Calculated properties

Ti3MoCo2Cu2 (P4mm, no. 99) | r²SCAN | DOS within ~0.2 eV of EF 0.524 states/eV per atom | GH 72.81 GPa | E_Hill 192.5 GPa | single-crystal elastic constant C11 301.8 GPa | single-crystal elastic constant C12 103.4 GPa | single-crystal elastic constant C13 145.7 GPa
Ru3Ni7 (C2/m, no. 12) | r²SCAN | mean distance d_avg of the 12 nearest atoms from the Ru site 2.553 angstrom
NiGeO3 (R32) | HSE06 | maximum spin magnetic moment on a single atom 1.730 μB
Ba3Mn2FeO9 (P3m1, no. 156), +1.5% biaxial (0001) strain at constant perpendicular cell length | BEEF-vdW | net spin moment 0.27 Bohr magnetons per atom
ZrTa3C4 (Pm-3m, no. 221), lattice parameters set to Ta3MoC4 values | HSE06 | calculated band gap 0.00 eV
ZrPd5Ga (P4/mmm) | SG4 | mean atomic volume 15.8 Å3/atom
FePt3Ni2 (P-1), P-1 order | r²SCAN+rVV10 | net spin moment 0.99 Bohr magnetons per atom
C5H5BO4 (P21/c, no. 14), biaxial ε∥ = +2.4%, (001) plane | rVV10 | mean atomic volume 9.9 Å3/atom [experiment: unstrained C5H5BO4 (P21/c): volume = 9.85 Å³/atom (100 K, diffraction)]
stannite Cu2CdSiTe4 (I-42m, no. 121) | HSE06 | mean atomic volume 28.4 Å3/atom
C4H12Br4FeP (F-43m), +1% biaxial strain in the (001) plane | SevenNet-l3i5+D3(BJ) (machine-learned potential) | energy relative to the unstrained structure 0.130 meV/atom | average of the two in-plane principal stresses (tension taken as positive) 0.141 GPa
Ni7Zn3 (C2/m, no. 12), ISPIN = 1 | GGA-PBEsol | a-axis lattice constant 12.71 angstrom | b 3.582 angstrom | c-axis length 4.966 angstrom | density 9.172 g cm⁻³ | ⟨dNN⟩ 2.454 angstrom
WMoSSe3 (Pm, no. 6), +0.8% axial strain in the [010] direction | rev-vdW-DF2 (remark: doubtful) | electron band mass 0.68 m_e
Mg6RuS6O2 (I4/mmm) | r²SCAN | ΔEf -1.50 eV atom⁻¹
Cd3PbS4 (Pm-3m, no. 221) | r²SCAN | Poisson's ratio from the Hill-averaged bulk and shear moduli 0.297 | polycrystalline longitudinal sound velocity 4.296 km/s | S-wave velocity of the polycrystalline material 2.310 km/s | θD^el 274.5 K
CsBiSSe (R3m), -1.6% biaxial strain in the (0001) plane | LDA | mean atomic volume 29.9 Å3/atom
Co8Al (I4/mmm, no. 139) | PET-OMat-S (machine-learned potential) | single-crystal elastic constant C44 123.1 GPa | Poisson's ratio from the Hill-averaged bulk and shear moduli 0.282 | polycrystalline longitudinal sound velocity 5.779 km/s | S-wave velocity of the polycrystalline material 3.185 km/s | θD^el 474.0 K
SnTiPtSe6 (P312, no. 149) | vdW-DF | calculated band gap 0.17 eV
V4WC4P (R-3m, no. 166) | mBEEF | mean atomic volume 10.0 Å3/atom
H4MnO2Cl2 (C2/m, no. 12), -3% axial strain in the [001] direction | GGA-PBEsol (remark: not the ground state) | mean atomic volume 12.5 Å3/atom [experiment: unstrained H4MnO2Cl2 (C2/m): volume = 13.22 Å³/atom (diffraction)]
Al4BP5 (I-4m2, no. 119) | SCAN+rVV10 | mean atomic volume 18.5 Å3/atom
CSe2 (P42/mnm, no. 136), at p = 3 GPa | HSE06+D3 | a-axis lattice constant 5.095 angstrom | c-axis length 5.725 angstrom | density 3.798 g cm⁻³ | ⟨dNN⟩ 1.680 angstrom | shortest center-to-vertex distance in the Se coordination polyhedron 1.680 angstrom | distance from Se to its farthest first-shell neighbor 1.680 angstrom
CuAgIrBr6 (R3, no. 146), biaxial ε∥ = +1.2%, (0001) plane | r²SCAN+D3(BJ) | strain along the (0001) plane normal -1.153 %
Ti2NbMn3 (P4/mmm, no. 123), -2.25% axial strain in the [001] direction | GGA-PBEsol | R(589 nm) 62.41 % | refractive index n (λ = 193 nm) 0.737 | extinction coefficient at 193 nm 2.679
Pb2BiI (R-3m, no. 166) | CAM-B3LYP (remark: doubtful: it relaxed to a cell whose proportions differ from the given one's by over 8%) | calculated band gap 1.23 eV